First-principles data

[PBE] ordered In₀.₅Ga₀.₅Sb (space group P3m1), -3% uniaxial strain parallel to [11-20]: strain energy per atom = 6.027 meV atom⁻¹, applied uniaxial stress (σ > 0 for tension) = -1.982 GPa
[PET-OMat-S (machine-learned potential)] Ge₂SbPO (space group Cm), (100) in-plane biaxial strain of -1.5%: mean atomic volume = 23 Å³/atom
[PBE] Ti3Co3GeSi2 (space group P-62m), at 6 GPa: DOS within ~0.2 eV of E_F = 0.737 states/eV per atom
[LAK] RuNiCu₂ (space group P4/mmm): DOS within ~0.2 eV of E_F = 0.827 states/eV per atom, average v_F = 2.994 10⁵ m/s, electron spin polarization in an energy window around E_F = -64.11 %, largest single-site spin moment (m_max) = 1.831 μ_B
[LAK] Lu₂CoZn₄Pb₄ (space group Pmm2): DOS within ~0.4 eV of E_F = 0.446 states/eV per atom
[PBE+D3(BJ)] Hf₃S₄Se₂ (space group P-3m1) (remark: without LO-TO splitting): highest Γ-point phonon frequency = 324 cm-1
[MACE-MPA-0 (machine-learned potential)] B2 ZrRu (space group Pm-3m), at 12 GPa: mean atomic volume = 17 Å³/atom [experiment: ZrRu (Pm-3m) at ambient pressure: volume 17.21 Å³/atom (diffraction)]
[SevenNet-l3i5 (machine-learned potential)] marcasite-type FeSe₂, (010) in-plane biaxial strain of +2%: strain energy per atom = 7.583 meV atom⁻¹, mean in-plane normal stress in the tension-positive convention = 3.644 GPa
[GFN1-xTB (tight binding)] NbSi₄C₃Ge₂ (space group P3m1): mean atomic volume = 15 Å³/atom
[rigid-ion Morse (force field)] Mn₂ZrTiO₆ (space group R3), (0001) in-plane biaxial strain of +3.6% (remark: not the ground state): mean atomic volume = 12 Å³/atom
[revTPSS] VMoO₅ (space group I4mm), lattice parameters set to HfMoO₅ values: DOS within ~0.2 eV of E_F = 0.371 states/eV per atom
[PBEsol] BaSrBi (space group Imm2): mean atomic volume = 41 Å³/atom
[MACE-MPA-0 (machine-learned potential)] 24R-SiC (space group R3m), +1.5% biaxial strain in the (0001) plane: strain energy per atom = 8.322 meV atom⁻¹, mean in-plane normal stress in the tension-positive convention = 8.229 GPa
[PBE] PbSnO₃ (space group R32) (remark: without LO-TO splitting): highest Γ-point phonon frequency = 568 cm-1
[LDA] ThCN (space group C2/m): computed minimum vertical band gap = 1.793 eV
[LDA] Au2Cl3 (space group R-3c): ρ_calc = 7.764 g cm⁻³, avg. NN distance r_NN = 2.568 Å, lattice parameter a = 6.614 Å, unit cell dimension c = 16.95 Å, average distance from the Au site to its 6 nearest neighbors = 2.619 Å
[PBEsol+SOC] face-centered cubic W: mean atomic volume = 16 Å³/atom [experiment: W (Im-3m): volume 15.85 Å³/atom (diffraction)]
[PBE] γ-Ge3N4 (space group Fd-3m), +2% uniaxial strain along [110] (remark: doubtful): hole effective mass m_h* harmonically averaged over directions = 0.919 mₑ
[r²SCAN] galaxite (MnAl₂O₄), -2.4% biaxial strain parallel to (001), zero out-of-plane strain: largest single-site spin moment (m_max) = 4.410 μ_B, strain energy per atom = 17.44 meV atom⁻¹, mean in-plane normal stress in the tension-positive convention = -11.97 GPa [experiment: unstrained MnAl2O4 (cubic, Fd-3m): ordered moment 3.91 μB (for Mn, 4.2 K)]
[r²SCAN] Sc₃Y₂N₅ (space group Immm) (remark: doubtful): electron effective mass = 0.23 mₑ
[PBE] PdCoSi4 (space group P4/mmm): mean atomic volume = 14 Å³/atom
[PET-OMAD-S (machine-learned potential)] GeSc₂Se₂Te₂ (space group Imm2): mean atomic volume = 25 Å³/atom
[PET-OMat-S (machine-learned potential)] W₂SeS₆O₃ (space group Cmmm) (remark: without LO-TO splitting): highest Γ-point phonon frequency = 614 cm-1
[r²SCAN] WO3 (space group P4/nmm), +0.8% biaxial strain in the (001) plane: mean atomic volume = 14 Å³/atom [experiment: unstrained WO3 (P4/nmm): volume 13.83 Å³/atom (diffraction)]